First-principles data

Formula & Space group & Functional & Formation energy [eV atom⁻¹] & observed \\
\hline
orthorhombic InCdHg$_{2}$AgTeS$_{4}$ & #20 & r2SCAN+rVV10 & -0.4 & - \\
Sc$_2$Nb$_2$F$_{13}$ & P$\bar{1}$ & r2SCAN & -3.7 & - \\
NaCa$_3$CoO$_6$ & C2 & r2SCAN & -2.1 & - \\
Lu4Te5 & I4/m & r2SCAN & -1.4 & - \\
Co$_2$FeAl & P4/mmm & r2SCAN & -0.4 & Co2FeAl (alloy, Pm-3m): formation enthalpy -90 kJ/mol (298 K, high-temperature direct synthesis calorimetry) \\
tetragonal BiAlNb$_{6}$ & #123 & PBEsol & -0.1 & - \\
Be$_4$CdPo$_4$Te & I$\bar{4}$ & r2SCAN & -0.2 & - \\
MnCo$_{10}$Al$_9$ & P2$_1$/m & r2SCAN & -0.5 & - \\
Zn$_3$Ga$_2$N$_4$ & P6$_3$/mmc & r2SCAN & -0.2 & - \\
Ag$_2$HgSnTeS$_3$ & Cm & r2SCAN+rVV10 & -0.2 & - \\
Ti$_2$MoN$_4$ & Cmmm & r2SCAN & -1.1 & - \\
KFeO$_2$ & C2/c & r2SCAN+U & -1.6 & KFeO2 (Pbca): formation enthalpy -691 kJ/mol (298 K, thermochemical tables) \\